DFT results

trigonal In2Al4As3Sb3 in P3m1 / DFT-HSE06 / volume: 27.9 Å³ per atom
orthorhombic Ti2Cu3Ru in Cmmm / HSE12s / volume: 13.6 Å³ per atom
Ca2Ir4InSi3 in P-4m2 / DFT-PBEsol / volume: 17.5 Å³ per atom
LaMoN3 in P21/m, -1% biaxial strain in the (001) plane / DFT-PBEsol / volume: 16.4 Å³ per atom
rhombohedral Mg4RhPd2Ag in R-3m / DFT-PBEsol / volume: 15.7 Å³ per atom
CsRbCdNiF6 in F-43m, spins alternating (111) planes / DFT-PBEsol / volume: 15.4 Å³ per atom
tetragonal Sc2Au in I4/mmm / MS1 / volume: 21.8 Å³ per atom
monoclinic Co6Al5Ga3 in Pm, 42% unlike-species pairs, Pm ordering / DFT-r2SCAN / volume: 12.7 Å³ per atom
fluorite-type PtSn2 in Fm-3m / DFT-r2SCAN / volume: 22.7 Å³ per atom [lab value: volume = 22.19 Å³/atom (diffraction)]
rhombohedral PbSnO3 in R-3 / DFT-r2SCAN / volume: 17.2 Å³ per atom [lab value: PbSnO3 (Fd-3m): volume = 15.39 Å³/atom (diffraction)]
monoclinic Sr2LuInTe4 in P2/m, at a pressure of 3 GPa / DFT-r2SCAN / volume: 32.5 Å³ per atom
rhombohedral ZnPb3Se2Te2 in R3m / DFT-HSE06 / volume: 30.2 Å³ per atom
orthorhombic Rb6O2ClBr in Cmmm / DFT-r2SCAN / volume: 32.0 Å³ per atom
trigonal Nb5Mo4 in P-3m1 / WC / volume: 16.6 Å³ per atom
tetragonal Sr2ErPt4Ga3 in P-4m2 / PET-OMat-S (machine-learned potential) / volume: 21.7 Å³ per atom
Fe in Fm-3m / DFT-r2SCAN (remark: doubtful) / volume: 12.1 Å³ per atom [lab value: volume = 11.58 Å³/atom (diffraction)]
alpha-NaCoO2 / DFT-PBEsol / volume: 9.3 Å³ per atom
MgCr3VSe8 in R3m / DFT-PBEsol / volume: 20.8 Å³ per atom
C18H16Cl2N4Pd in P-1, at 0.5 GPa / r2SCAN+D3(BJ) / volume: 9.9 Å³ per atom [lab value: C18H16Cl2N4Pd (P-1) at ambient pressure: volume = 10.46 Å³/atom (100 K, diffraction)]
orthorhombic Ti8SnGeN4O2 in Imm2, -1.2% (001) biaxial strain / PET-MAD-S 1.6 (machine-learned potential) / volume: 11.5 Å³ per atom
rhombohedral Na2ZrSeO6 in R-3 / DFT-PBEsol / volume: 11.1 Å³ per atom
Ge4Sb2S7 in R-3m / r2SCAN+rVV10 / volume: 21.3 Å³ per atom
tetragonal FeNiAl2 in P4/mmm / EAM (force field) / volume: 13.3 Å³ per atom
rhombohedral Ca2BiSbO6 in R-3 / PBEsol+D3 / volume: 14.2 Å³ per atom